Calculated properties

compound; space group; system; expt.; method; remark; result
BaAg4As2; P4_2/mnm; (0 0 1) slab, d_slab = 4.3 Å; -; PET-MAD-S 1.6 (machine-learned potential); -; surface energy 0.60 J/m2
Hf5ZrC6; P-3m1; neutral H interstitial, 36-atom cell, from the pure elements; -; PET-OMAD-S (machine-learned potential); -; defect formation energy 0.40 eV
TmNi2P2; I4/mmm; -; -; HSE03; -; "density of states within about 0.2 eV of the Fermi level 0.787 states/eV per atom; spin polarisation near the Fermi level -62.88 %; largest spin moment on one atom 1.335 μB"
Y6CuSe3S2; C2/m; -; -; LDA; -; density of states within about 0.4 eV of the Fermi level 0.426 states/eV per atom
Pd2CuIn; P3m1; (11-20) slab, d_slab = 5.8 Å; -; HSE06; -; work function 4.33 eV
VCu2; I4/mmm; (101) surface, 9.8 Å film; -; HSE06; doubtful: it includes the strain energy of another functional's geometry; surface energy 2.06 J/m2
Y2HfN3; P-3m1; -; -; r²SCAN+SOC; doubtful: it includes the strain energy of another functional's geometry; energy of formation -1.98 eV/atom
U2OsAl3; P6_3/mmc; -; -; HSE06; -; "density of states within about 0.4 eV of the Fermi level 0.508 states/eV per atom; spin polarisation near the Fermi level 44.16 %; largest spin moment on one atom 2.391 μB"
Ag2CdSiS4; I-42m; (1 0 0) slab, d_slab = 5.5 Å; bulk Ag2CdSiS4 (Pmn21): band gap = 2.56 eV (powder, diffuse reflectance); HSE12; -; calculated band gap 3.77 eV
TiAgAl2; I-4m2; -; -; PBEsol; -; bulk modulus 114 GPa
Heusler ZrNi2In; Fm-3m; (1 1 0) slab, d_slab = 6.6 Å; -; r2SCAN; -; surface energy 1.62 J/m2
Ir7NiSn2Ge2; Cm; -; -; HSE06; -; density of states within about 0.4 eV of the Fermi level 0.422 states/eV per atom